Formula & Space group & System & Functional & Remark & Result & measured \\
\hline
TaRuCo & #194 & - & SG4 & - & average volume per atom 13.5 Å3/atom & - \\
BaSrSnGe & #38 & - & r2SCAN+D3(BJ)-ATM+SOC & - & near-Fermi-level density of states (DOS, window half-width ≈ 0.2 eV) 0.302 states/eV per atom; average electron speed at the Fermi level 4.150 10⁵ m/s & - \\
CsMg$_{4}$Bi$_{3}$ & #123 & - & HSE03 & without LO-TO splitting & highest-frequency Γ mode without LO–TO splitting 259 1/cm & - \\
MgHfNi$_{4}$ & #216 & - & DFT (PBEsol) & without LO-TO splitting & highest-frequency Γ mode without LO–TO splitting 367 1/cm & - \\
TaSe2H & R3m & - & DFT (LDA) & without LO-TO splitting & highest-frequency Γ mode without LO–TO splitting 1351 1/cm & - \\
ZrTi$_{2}$CuIn$_{2}$ & #139 & - & DFT (r2SCAN) & - & lowest optical phonon frequency at Γ (imaginary shown as negative) 57.37 1/cm & - \\
Cs$_{4}$Na$_{4}$Po$_{3}$Te & #107 & - & hybrid DFT (HSE06) & - & average volume per atom 42.7 Å3/atom & - \\
CsKTeBr$_{4}$I$_{2}$ & #119 & - & optPBE-vdW & - & average volume per atom 39.8 Å3/atom & - \\
zinc diphosphide & #33 & lattice parameters set to HgP$_{2}$ values & DFT (PBEsol) & - & computed bandgap 1.40 eV & unstrained ZnP2 (β): band gap = 1.6 eV (single crystal, direct, forbidden transition, E perpendicular to c, optical absorption) \\
YZrInGa & #216 & - & PBEsol+SOC & - & near-Fermi-level density of states (DOS, window half-width ≈ 0.2 eV) 1.181 states/eV per atom & - \\
LaSc$_{2}$In$_{3}$ & #123 & - & PET-OMat-S (machine-learned potential) & - & formation energy per atom -0.46 eV atom⁻¹ & - \\
HgZnSn$_{2}$Sb$_{4}$ & #82 & - & DFT (LDA) & - & lowest optical phonon frequency at Γ (imaginary shown as negative) 34.70 1/cm & - \\
Pd$_{5}$In & #65 & - & hybrid DFT (HSE06) & - & near-Fermi-level density of states (DOS, window half-width ≈ 0.2 eV) 0.492 states/eV per atom & - \\
ordered Hf$_{0.75}$Zr$_{0.25}$N & #47 & - & r2SCAN-L & - & near-Fermi-level density of states (DOS, window half-width ≈ 0.2 eV) 0.311 states/eV per atom & - \\
YScSn & P4/nmm & - & DFT (PBEsol) & - & formation energy per atom -0.71 eV atom⁻¹ & - \\
RhTaO$_{4}$ & #65 & - & hybrid DFT (HSE06) & doubtful & computed direct band gap 1.293 eV & - \\
germanium(II) oxide & #29 & - & MACE-MPA-0 (machine-learned potential) & doubtful: it includes the strain energy of another functional's geometry & formation energy per atom -1.30 eV atom⁻¹ & GeO (phase not stated): formation enthalpy = -62.6 kcal/mol (298.15 K, brown form) \\
lithium hexafluorogermanate & #162 & - & vdW-DF2 & - & formation energy per atom -2.90 eV atom⁻¹ & - \\
In$_{2}$WO$_{6}$ & #162 & - & HSE12+SOC & - & average volume per atom 11.7 Å3/atom & - \\
ordered SrSe$_{0.5}$Te$_{0.5}$ & #123 & - & DFT (PBEsol) & - & energy relative to the R-3m phase 25.58 meV/atom & - \\
K$_{2}$Na$_{2}$SiCN$_{4}$ & #8 & - & DFT (r2SCAN) & - & formation energy per atom -0.34 eV atom⁻¹ & - \\
ordered Ge$_{0.25}$Sn$_{0.125}$Si$_{0.625}$ & #8 & - & r2SCAN+rVV10 & doubtful: it includes the strain energy of another functional's geometry & formation energy per atom 0.19 eV atom⁻¹ & - \\
MgCdS2 & P1 & - & r2SCAN+D3(BJ) & - & average high-frequency dielectric constant 4.764; mean long-wavelength refractive index 2.183 & - \\
ordered Ta$_{0.2}$Nb$_{0.8}$N & #38 & - & AM05 & - & average volume per atom 10.8 Å3/atom & - \\
TiCo$_{2}$Ge & #139 & - & SOGGA11 & - & total magnetic moment per atom 0.50 μ_B/atom & TiCo2Ge (Fm-3m): saturation moment per atom = 0.5 μB (low temperature compared to Tc, SQUID magnetometry) \\
AlGaSnI$_{6}$ & #146 & ε = +1% along [1-100], all other strain components zero & r2SCAN+D3(BJ) & - & mean nearest-neighbour distance 2.629 Å; shortest I–X distance (X in the first shell) 2.559 Å; longest I–neighbour distance in the first coordination sphere 2.668 Å & - \\
CoCuAg$_{8}$ & #65 & lattice parameters set to CoCuPt$_{8}$ values & DFT (PBEsol) & - & spin polarization near E$_{F}$ -56.10 %; largest local spin magnetic moment μ$_{spin}$ 1.381 μ_B & - \\
PbMnF$_{6}$ & #166 & - & RS-DDH & - & total magnetic moment per atom 0.38 μ_B/atom & - \\
wurtzite zinc telluride & #186 & under 0.5 GPa & HSEsol & - & computed bandgap 2.18 eV & ZnTe (P63mc): band gap = 2.3 eV (nanostructure, micro-photoluminescence of single nanowires at room temperature) \\
CrGa$_{2}$O$_{4}$ & #164 & - & r2SCAN+rVV10 & - & lowest optical phonon frequency at Γ (imaginary shown as negative) 52.10 1/cm & - \\
MgSn$_{2}$ & #12 & lattice parameters set to InSn$_{2}$ values & MS-PBEl & - & near-Fermi-level density of states (DOS, window half-width ≈ 0.2 eV) 0.546 states/eV per atom; average electron speed at the Fermi level 9.908 10⁵ m/s & - \\
In$_{7}$PSb$_{6}$ & #119 & - & DFT (r2SCAN) & - & formation energy per atom -0.23 eV atom⁻¹ & - \\